compound & space group & case & functional & remark & result & measured \\
\hline
Ru$_{2}$PtAg & P3m1, No. 156 & (0001) plane strained biaxially by -3% & r2SCAN meta-GGA & - & calculated band gap 0.0 eV & - \\
ordered W$_{0.5}$Mo$_{0.5}$O$_{3}$ & - & free-standing 2D crystal & HSE06 hybrid DFT & doubtful & electron affinity 7.9 eV & - \\
Sr$_{2}$ZrTiO$_{6}$ & Fm$\bar{3}$m, No. 225 & - & CHGNet 0.3.0 (machine-learned potential) & - & E − E(I4/m) 12.15 meV per atom & - \\
TaW3S8 & Pmm2 & - & GFN1-xTB (tight binding) & - & bulk modulus 63 GPa & - \\
LiMn$_{3}$Co$_{2}$O$_{8}$ & Cm, No. 8 & - & r2SCAN meta-GGA & - & magnetic moment per atom 0.7 Bohr magnetons per atom & - \\
ordered Ge$_{0.25}$Si$_{0.75}$ & P3m1, No. 156 & (0001) plane strained biaxially by +1.5% & GW (G0W0 from PBE) & - & calculated E$_{g}$^dir 0.932 eV & - \\
Y2GaN3 & P3m1 & - & HSE06 hybrid DFT & - & calculated band gap 2.0 eV & - \\
Hf2Ti2AlN3 & P-3m1 & - & LDA (VWN) & - & density of states N(E) averaged over approximately E$_{F}$ ± 0.4 eV 0.292 states/eV per atom & - \\
Ti$_{3}$VO$_{8}$ & Cm, No. 8 & - & mBJ & - & highest spin magnetic moment among all atomic sites 0.896 μB & - \\
Ba$_{2}$TiSnO$_{6}$ & Pmm2, No. 25 & (001) plane strained biaxially by -2% & GGA-PBE & - & lowest zone-centre optic mode frequency (negative when imaginary) -130.5 cm-1; ⟨ε$_{∞}$⟩ 5.079; direction-averaged n(0) 2.254 & - \\
CaF2-type NiSi$_{2}$ & - & uniaxial strain ∥ [110]: -3%, transverse dimensions constant & PET-MAD-S 1.6 (machine-learned potential) & - & strain energy 11.05 meV per atom; uniaxial stress σ (positive in tension) -9.381 GPa & - \\
VTaSi$_{2}$ & Pmmm, No. 47 & - & GGA-PBEsol & - & density of states N(E) averaged over approximately E$_{F}$ ± 0.2 eV 0.593 states/eV per atom; average electron speed at the Fermi level 5.247 10⁵ m/s & - \\
shandite-type Co$_{3}$InSnS$_{2}$ & - & (11$\bar{2}$0) plane strained biaxially by +3% & GGA-PBEsol & - & calculated band gap 0.2 eV & - \\
BiPd & P6$_{3}$/mmc, No. 194 & +0.8% uniaxial strain parallel to [1$\bar{1}$00] & CHGNet 0.3.0 (machine-learned potential) & - & cell volume per atom 23 Å³ per atom & unstrained BiPd (P63/mmc): volume = 22.04 Å³/atom (diffraction) \\
ordered Hf$_{0.5}$Zr$_{0.5}$Si & P2$_{1}$/m, No. 11 & (001) plane strained biaxially by -0.5% & GGA-PBE & - & unit-cell edge length a 5.259 Å; lattice parameter b 3.781 Å; unit cell dimension c 6.989 Å; mass density 7.787 g/cc; ⟨d$_{NN}$⟩ 2.595 Å; shortest Zr–neighbor distance in the first coordination shell 2.724 Å & - \\
TaSbO$_{5}$ & Amm2, No. 38 & -0.8% uniaxial strain parallel to [010] & GGA-PBEsol & - & hole effective mass (harmonic mean over directions) 1.971 m_0; strain energy 0.779 meV per atom; uniaxial stress σ (positive in tension) -2.028 GPa & - \\
LiAgCuTe$_{2}$ & C2/m, No. 12 & - & r2SCAN meta-GGA & - & density of states N(E) averaged over approximately E$_{F}$ ± 0.2 eV 0.336 states/eV per atom & - \\
Sn3Ge3As8 & R-3m & - & GGA-PBE & - & bulk modulus 53 GPa & - \\
WZrSeTe3 & P3m1 & - & GGA-PBE & - & density of states N(E) averaged over approximately E$_{F}$ ± 0.2 eV 0.329 states/eV per atom & - \\
ordered As$_{2}$Se$_{1.5}$S$_{1.5}$ & - & free-standing 2D crystal & r2SCAN meta-GGA & doubtful: the differences between the cells may be largely numerical noise or rounding & CBM effective mass 1.03 m_0 & - \\
18H-SiC & - & (11$\bar{2}$0) plane strained biaxially by +2% & GGA-PBEsol & - & calculated E$_{g}$^dir 2.890 eV & unstrained SiC (cubic, F-43m): smallest direct gap = 6.0 eV (300 K) \\
In$_{6}$PAs$_{4}$Sb & R3, No. 146 & - & PET-OMAD-S (machine-learned potential) & - & formation enthalpy -0.2 eV atom⁻¹ & - \\
InScMn2O6 & P-3m1 & -2.4% biaxial strain in the (0001) plane & GGA-PBEsol & - & density of states N(E) averaged over approximately E$_{F}$ ± 0.2 eV 0.144 states/eV per atom; DOS spin polarization near E$_{F}$ -34.32 %; highest spin magnetic moment among all atomic sites 3.282 μB; strain energy 13.34 meV per atom; mean in-plane stress (negative in compression) -7.741 GPa & - \\
rock-salt SnSb & Fm$\bar{3}$m, No. 225 & - & r2SCAN+rVV10 & - & average electron speed at the Fermi level 14.31 10⁵ m/s; G$_{Hill}$ 31.32 GPa; modulus of elasticity (Hill average) 80.29 GPa; stiffness matrix element C11 137.8 GPa; stiffness matrix element C12 23.00 GPa; stiffness matrix element C44 20.38 GPa & - \\
SnSiO$_{3}$ & Pm$\bar{3}$m, No. 221 & - & GGA-PBE & - & CBM effective mass 0.30 m_0 & - \\
InBi & P4/nmm, No. 129 & - & GGA-PBEsol & - & cell volume per atom 29 Å³ per atom & volume = 29.88 Å³/atom (diffraction) \\
PtPdSi2 & Pmc21 & +2% uniaxial strain along [001] & rev-vdW-DF2 & - & cell volume per atom 15 Å³ per atom & - \\
LaLuAl$_{2}$O$_{6}$ & P4/mmm, No. 123 & P = 5 GPa & optB88-vdW & - & calculated band gap 3.2 eV & - \\
GaAlO$_{3}$ & Cm, No. 8 & (100) plane strained biaxially by +1% & SevenNet-l3i5 (machine-learned potential) & - & strain energy 1.644 meV per atom; mean in-plane stress (negative in compression) 2.541 GPa & - \\
ordered ZnS$_{0.5}$Se$_{0.5}$ & R3m, No. 160 & - & GGA-PBE & - & E − E(P3m1) -3.39 meV per atom & - \\
Nb$_{6}$AlSb & Pm$\bar{3}$, No. 200 & uniaxial strain ∥ [111]: +1.5%, transverse dimensions constant & SCAN & - & density of states N(E) averaged over approximately E$_{F}$ ± 0.2 eV 1.315 states/eV per atom & - \\
ZnLu$_{2}$S$_{4}$ & Fd$\bar{3}$m, No. 227 & - & HSE06@PBE & - & calculated E$_{g}$^dir 1.649 eV & ZnLu2S4 (olivine type, Pnma): band gap = 3.7 eV \\